Computed values

* AlFe4 [I4/m, tetragonal]: AM05 net moment 1.68 μB/atom
* CoPt3 [Pm-3m], -1% biaxial strain in the (110) plane: PBEsol+SOC net moment 0.66 μB/atom; vs expt.: unstrained Co0.25Pt0.75 (Pm-3m): saturation moment per atom = 0.61 μB
* ErRbS2 [R-3m, rhombohedral]: PBEsol+SOC net moment 0.72 μB/atom
* MgRh4CoGa2 [P4/mmm], +1.2% shear strain between [001] and [110]: DFT-PBEsol net moment 0.39 μB/atom